{"compound": "Sc₂InN₃", "space_group": "#12", "method": "PBE", "calculated smallest direct gap [eV]": 1.319}
{"compound": "BiI₃", "system": "sheet", "method": "PBEsol", "remark": "without LO-TO splitting", "top optical phonon [cm⁻¹]": 156}
{"compound": "MoSb₂", "space_group": "#58", "method": "PBEsol", "volume [Å³ per atom]": 22.8}
{"compound": "ZrCl", "space_group": "#186", "method": "PBE+D3(BJ)", "density [g/cm³]": 5.230, "mean distance to the nearest neighbour [Å]": 2.588, "lattice constant a [Å]": 3.226, "lattice constant c [Å]": 8.925, "shortest distance from Zr to another atom [Å]": 2.588}
{"compound": "Sn₂O₃", "space_group": "#14", "method": "PBEsol", "calculated smallest direct gap [eV]": 1.385}
{"compound": "ZrSi₂O₆", "space_group": "#21", "method": "HSEsol", "calculated band gap [eV]": 6.67}
{"compound": "ordered Ba₀.₅Sr₀.₅TiO₃", "space_group": "#6", "system": "-1.2% biaxial strain in the (001) plane", "method": "CHGNet 0.3.0 (machine-learned potential)", "volume [Å³ per atom]": 12.9}
{"compound": "Ca₂LaSiP", "space_group": "#99", "method": "SevenNet-0 (machine-learned potential)", "elastic constant C44 [GPa]": 3.61, "Poisson's ratio (Hill average)": 0.395, "longitudinal speed of sound in a polycrystal [km/s]": 4.020, "transverse speed of sound in a polycrystal [km/s]": 1.673, "elastic Debye temperature [K]": 176.2}
{"compound": "Sc₂CN", "space_group": "#123", "method": "PET-MAD-S 1.6 (machine-learned potential)", "elastic constant C44 [GPa]": 135.8, "Poisson's ratio (Hill average)": 0.212, "longitudinal speed of sound in a polycrystal [km/s]": 9.067, "transverse speed of sound in a polycrystal [km/s]": 5.481, "elastic Debye temperature [K]": 788.4}
{"compound": "NbTiO₄", "space_group": "#31", "method": "PBEsol", "remark": "doubtful", "density of states within about 0.4 eV of the Fermi level [states/eV per atom]": 0.420}
{"compound": "ordered LiTa₀.₅Nb₀.₅O₃", "space_group": "#146", "system": "at 4 GPa", "method": "revPBE", "hole mass (harmonic mean over directions) [m_e]": 2.042}
{"compound": "La2WO6", "space_group": "P212121", "system": "+1% uniaxial strain along [010]", "method": "PBEsol", "volume [Å³ per atom]": 14.6, "expt.": "unstrained La2WO6 (Pmn21): volume = 15.04 Å³/atom (298 K, diffraction)"}
{"compound": "AgCuSe", "space_group": "#129", "system": "+1% uniaxial strain along [110]", "method": "vdW-DF-C09", "remark": "doubtful", "density of states within about 0.2 eV of the Fermi level [states/eV per atom]": 0.083}
{"compound": "La₂Pt₃Pd₃", "space_group": "#115", "method": "LDA", "lattice constant a [Å]": 4.140, "lattice constant c [Å]": 8.232, "density [g/cm³]": 13.91, "mean distance to the nearest neighbour [Å]": 2.917, "shortest distance from Pt to its first shell of neighbours [Å]": 2.916, "longest distance from Pt to its first shell of neighbours [Å]": 2.928}
{"compound": "Hf₃N₄", "space_group": "#220", "method": "PBEsol", "lowest optical phonon at the zone centre (negative if imaginary) [cm⁻¹]": 57.26, "mean electronic relative permittivity": 6.532, "long-wavelength refractive index (mean over directions)": 2.556, "birefringence (extraordinary less ordinary index)": 0.000}
{"compound": "GeBi₂Te₄", "space_group": "#119", "method": "PBE", "energy of formation [eV per atom]": -0.06, "expt.": "GeBi2Te4 (alloy, R-3m): formation enthalpy = -114 kJ/mol, or -0.1688 eV/atom (quantitative DTA)"}
{"compound": "Pb₃CdSe₂Te₂", "space_group": "#160", "method": "GFN1-xTB (tight binding)", "volume [Å³ per atom]": 27.6}
{"compound": "ordered CaZr₀.₅Ti₀.₅O₃", "space_group": "#123", "method": "PBEsol", "remark": "doubtful", "hole mass (harmonic mean over directions) [m_e]": 1.441}
{"compound": "Eu₃FeO", "space_group": "#221", "method": "PW91", "largest spin moment on one atom [μB]": 7.286}
{"compound": "WSeTe", "space_group": "#156", "system": "at 2 GPa", "method": "r2SCAN+rVV10", "volume [Å³ per atom]": 22.3}
{"compound": "SnGe2SeTe2", "space_group": "P-3m1", "method": "TPSS", "density of states within about 0.2 eV of the Fermi level [states/eV per atom]": 0.017}
{"compound": "ordered YSc₂.₅Al₀.₅N₄", "space_group": "#123", "method": "PET-MAD-S 1.6 (machine-learned potential)", "energy of formation [eV per atom]": -1.95}
{"compound": "Ge2ZrSnO6", "space_group": "P4/mmm", "method": "HSE06@PBE", "calculated smallest direct gap [eV]": 3.012}
{"compound": "Ti2Ni21B6", "space_group": "Fm-3m", "method": "PBE", "volume [Å³ per atom]": 9.9}
{"compound": "Ti₂PtCu", "space_group": "#99", "method": "PBEsol", "density of states within about 0.2 eV of the Fermi level [states/eV per atom]": 0.647, "mean Fermi velocity [10⁵ m/s]": 3.441}
{"compound": "KMoIn₂F₆", "space_group": "#225", "method": "PBE", "energy of formation [eV per atom]": -2.10}
{"compound": "cubic CdSe", "space_group": "#216", "method": "HSE03", "calculated band gap [eV]": 1.26, "expt.": "band gap = 1.7 eV (sphalerite, 300 K, direct)"}
{"compound": "ordered Al₀.₅In₀.₅N", "space_group": "#6", "system": "Pm order with 56% unlike pairs", "method": "SCAN", "remark": "doubtful: it includes the strain energy of another functional's geometry", "energy relative to the Pm order with 44% unlike pairs [meV/atom]": -10.10}
{"compound": "ordered Si₀.₁₂₅Ge₀.₈₇₅", "space_group": "#215", "system": "-0.5% biaxial strain in the (001) plane", "method": "PBE", "remark": "doubtful: the gap is so narrow that the bands may be crossed or inverted", "calculated smallest direct gap [eV]": 0.061}
{"compound": "VMnP₂S₆", "space_group": "#5", "method": "rVV10", "largest spin moment on one atom [μB]": 4.050}
{"compound": "YScInN3", "space_group": "P3m1", "method": "PBE", "remark": "doubtful", "hole mass (harmonic mean over directions) [m_e]": 0.430}
{"compound": "Ge₂Au₂Te₅", "space_group": "#156", "system": "P3m1 order with 14% unlike pairs", "method": "PBE", "remark": "doubtful: it includes the strain energy of another functional's geometry", "energy of formation [eV per atom]": -0.04}